DFT results

r²SCAN gives ordered Al$_{0.5}$Ga$_{0.5}$N (P3m1) a volume of 9 Å³/atom. r²SCAN gives K$_2$Ti$_4$O$_9$ (C2/m) (uniaxial strain ε = -1.2% along [010]) a volume of 13 Å³/atom. SevenNet-0+D3(BJ) (machine-learned potential) predicts that Pb$_3$Sc$_4$O$_9$ (R3) has a volume of 14 Å³/atom. r²SCAN gives Sc$_4$PtNi$_2$In (R$\bar{3}$m) a volume of 18 Å³/atom. OFR2 predicts that MgIrRuMnC (Pmmm) (remark: not the ground state) has a volume of 13 Å³/atom. GGA-PBEsol gives Ga$_3$In$_3$P$_2$Sb$_4$ (Cm) (biaxially strained by -3% in the (001) plane) a volume of 27 Å³/atom. r²SCAN gives wurtzite InAs (P63mc) a volume of 29 Å³/atom. In the lab, InAs (F-43m) shows a volume of 27.79 Å³/atom (diffraction). GGA-PBEsol predicts that ordered Cd$_{0.5}$Zn$_{0.5}$Te (P$\bar{4}$m2) (uniaxial strain ε = +3% along [110]) has a volume of 31 Å³/atom. r2SCAN+D3(BJ) gives Sb$_2$Te$_3$ (P2$_1$/m) a volume of 35 Å³/atom. When Sb2Te3 (R-3m) is measured, the volume is 31.97 Å³/atom (302 K, diffraction). SCAN gives ScNbRuIn (P4mm) a volume of 18 Å³/atom. GGA-PBEsol predicts that In2Sc3Ga2P7 (I4mm) has a volume of 19 Å³/atom. r²SCAN predicts that Ti5Co6Cu (Immm) (+3% uniaxial strain along [001]) has a volume of 12 Å³/atom. HSE predicts that NaBiAg$_2$Cl$_6$ (R3) (at 6 GPa) has a volume of 23 Å³/atom. HSE06+D3(BJ) gives KSbCl$_4$ (C2/m) a volume of 29 Å³/atom. MACE-MPA-0 (machine-learned potential) gives CaAs (P$\bar{6}$2m) (uniaxial strain ε = +1% along [0001]) a volume of 27 Å³/atom. In the lab, unstrained CaAs (P-62m) shows a volume of 26.39 Å³/atom (diffraction). r²SCAN predicts that Nb$_{10}$Cr (C2/m) has a volume of 17 Å³/atom.